Simulation summary

formula; space group; system; theory; remark; result; measured
Hg₃As₄O₁₂I₂; No. 2; -; r²SCAN+rVV10; -; magnetization M 0.00 Bohr magnetons per atom; -
MnGa₄ (1 1 0); No. 229; -; RPBE; -; E_ads(H) from RPBE -0.24 eV; -
PrAgSe₂; No. 14; -; r²SCAN; 4f levels left out; "calculated min. direct gap 1.33 eV; calculated band-gap energy (incl. SOC) 1.26 eV"; -
pyrochlore Y₂Ge₂O₇; -; Cl interstitial (Clᵢ); r²SCAN, against HSE06's band edges; -; "depth of the donor charge transition level from the CBM 2.59 eV; EA − EV 2.60 eV; min(ET − EV, EC − ET) for the deepest defect level 2.59 eV"; -
TeO₂ (1 1 1); No. 92; -; r²SCAN+rVV10; -; surface energy σ 0.48 J m⁻²; -
Li2CaSn2Te4; R-3m; interstitial H; the study of a defect (r²SCAN, against HSE06's band edges); -; formation energy of the defect with the Fermi level at mid-gap, under growth conditions that favour it 1.57 eV; -
GaAsO4; C2221; -; G0W0@r²SCAN; -; calculated QP gap at the G0W0 level 6.71 eV; -
K₈W₃S₇; No. 148; -; r²SCAN; -; "density 3.97 g/cm³; energy above the convex hull of competing phases 193 meV per atom; atomisation energy per atom 3.75 eV atom⁻¹"; -
Y₃Bi₅O₁₂; No. 42; -; r²SCAN; -; magnetization M 0.00 Bohr magnetons per atom; -
TlBiO₃; No. 33; -; r²SCAN; -; "density 10.00 g/cm³; energy above the convex hull of competing phases 28 meV per atom; atomisation energy per atom 3.58 eV atom⁻¹"; -
Fe₄Ga₄B; No. 124; -; r²SCAN; -; ΔHf -0.04 eV atom⁻¹; -
ZrCu2Si2; I4/mmm; -; r²SCAN; -; "modulus of elasticity in shear 77 GPa; Young modulus 198 GPa"; -
vaterite-type YBO₃; No. 15; -; r²SCAN; -; bulk elastic modulus 176 GPa; bulk modulus 164 GPa (monoclinic pseudo-vaterite, high-pressure powder XRD)
ScInI₆; No. 146; -; r²SCAN; -; bulk elastic modulus 8 GPa; -
K2TiAs2; Ibam; -; r²SCAN; -; magnetization M 0.00 Bohr magnetons per atom; -
ZrGa₂ (112̄0); No. 194; -; r²SCAN; -; energy of hydrogen adsorption with the regularized-restored SCAN (r²SCAN) functional -0.58 eV; -